Simulation summary

mBEEF gives Ti4GaC3 in P63/mmc an electronic DOS in a window of about ±0.4 eV centered on the Fermi energy of 0.246 states/eV per atom.

mTASK gives a film with its surfaces parallel to the (100) planes of Tl2HSBr (about 12 Å thick (on the ordered crystal's own axes)) a calculated band gap of 3.52 eV.

DFT-PBEsol predicts that the (100) surface of K2TlPO4 in Imm2 (5.7 Å film) has an E_vac − E_CBM of 0.65 eV.

HISS predicts that an isolated sheet of GeP in R-3m, rhombohedral (1 layer) has a calculated band gap of 2.35 eV. Measurements on bulk GeP (C2/m) find a band gap of 0.9 eV.

DFT (LDA) gives Tl4InBr5(100) in I4/m, tetragonal (5.2 Å film) a calculated band gap of 2.39 eV.

DFT-PBEsol gives VMo2CrN4(11-20) in P-6m2, hexagonal (6.9 Å film) a surface energy γ of 2.96 J m⁻².

DFT-r2SCAN predicts that Cd25Fe2S27 in Imm2, orthorhombic (close pair) has a d_min(Fe–Fe) of 3.542 angstrom.

vdW-DF3-opt2 gives Sc3AgAl3Ge2 in P-62m, hexagonal (remark: doubtful: it includes the strain energy of another functional's geometry) a ΔE_f of -0.60 eV per atom.

PET-MAD-S 1.6 (machine-learned potential) predicts that the (010) surface of Bi3AsS3 in P21/m (8.2 Å film) has a surface energy γ of 0.28 J m⁻².

r2SCAN+SOC predicts that a neutral Rh vacancy (site 3 of 3) in Sr2Rh4CuSb3 in P-4m2 (30-atom cell) has an electronic DOS in a window of about ±0.4 eV centered on the Fermi energy of 0.603 states/eV per atom.

r2SCAN+rVV10 gives Sb2STe2 in Pm (remark: doubtful: the gap is so narrow that the bands may be inverted) an average electron effective mass of 0.14 m_e.

DFT-PBEsol gives Hf_V (site 1 of 3) in V5S8 in C2/m, monoclinic (1 in 10) (remark: doubtful: the moment doesn't fit the electron count, so bands are partly filled on this k-mesh) an electronic DOS in a window of about ±0.4 eV centered on the Fermi energy of 0.609 states/eV per atom, a spin polarization near E_F of 11.90 %, a net spin magnetic moment per cell of 1.762 μB and a maximum spin magnetic moment on a single atom of 1.515 μB.

DD-RSH-CAM predicts that tetragonal ZrOS has a calculated largest gap near E_F of 1.702 eV and a calculated highest occupied to lowest unoccupied eigenvalue gap of 1.702 eV.

DFT-HSE06 gives RbAg2AuSe2 in C2/m, monoclinic an elastic-constant Debye temperature T_D of 104.0 K.

DFT-PBEsol gives Sc_Ca (18-fold site) in Ca3Au9Sn2 in C2/m, monoclinic (1 in 6) a ΔE_sub of 0.00 eV.

r2SCAN+SOC predicts that Ta5Nb3C8 in P4/mmm has an electronic DOS in a window of about ±0.4 eV centered on the Fermi energy of 0.321 states/eV per atom.

DFT-r2SCAN gives the (10-10) surface of Cs2UI6 in P-3m1 (7.1 Å film) a maximum spin magnetic moment on a single atom of 2.073 μB.

DFT-PBEsol gives AgSn(110) in I4/m, tetragonal (15.0 Å film) a surface energy γ of 0.51 J m⁻².

DFT-PBEsol gives HfPd8Al2(001) in Immm, orthorhombic (6.1 Å film) a surface energy γ of 1.79 J m⁻².

PET-OMat-S (machine-learned potential) predicts that ZnInNO(010) in Pmc2_1, orthorhombic (11.6 Å film) has a surface energy γ of 1.43 J m⁻².

rMS-RPBEl predicts that CaIr4Zn8 in I4/mmm, tetragonal has a ΔE_f of -0.26 eV per atom.

rVV10 predicts that CoCu5Sn6 in R-3 has an electronic DOS in a window of about ±0.4 eV centered on the Fermi energy of 0.459 states/eV per atom.

MGGAC predicts that CaPtGeSi2(100) in I4mm, tetragonal (6.4 Å film) has a WF of 4.27 eV.

DFT-r2SCAN predicts that Cs substituting for K in RbKMg2H6 in P4/mmm (1 in 4) has a ΔE_sub of 0.50 eV.

PBEsol+D3 predicts that Ba2N6BrCl in Pm (remark: doubtful: it includes the strain energy of another functional's geometry) has a ΔE_f of -1.15 eV per atom.

r2SCAN+D3(BJ)+SOC gives WN2 in P6_422, hexagonal (remark: doubtful: it includes the strain energy of another functional's geometry) a ΔE_f of -0.26 eV per atom.

DFT-HSE06 predicts that Nb5Ni(010) in Cmmm, orthorhombic (13.2 Å film) (remark: doubtful: it includes the strain energy of another functional's geometry) has a surface energy γ of 2.60 J m⁻².

BEEF-vdW predicts that K3InBr4 in I4/mmm, tetragonal has an average electron effective mass of 0.46 m_e.

DFT-HSE06 predicts that a neutral La vacancy in a sheet of LaHI2 (64-atom cell) has a calculated largest gap near E_F of 1.898 eV, a calculated highest occupied to lowest unoccupied eigenvalue gap of 1.508 eV and a net spin magnetic moment per cell of 3 μB.

vdW-DF3-opt1 predicts that a neutral Ti-on-Pt antisite in TiPtCuAl in F-43m (32-atom cell, from the pure elements) (remark: doubtful: it includes the strain energy of another functional's geometry) has an E_f of 2.85 eV.

DFT-r2SCAN gives Pt_Ge in A15 Cr3Ge (1 in 8) an electronic DOS in a window of about ±0.4 eV centered on the Fermi energy of 0.748 states/eV per atom.

DFT-PBEsol predicts that Ca3WN3 in P6_3/m, hexagonal has a V/N of 17.1 Å³ per atom.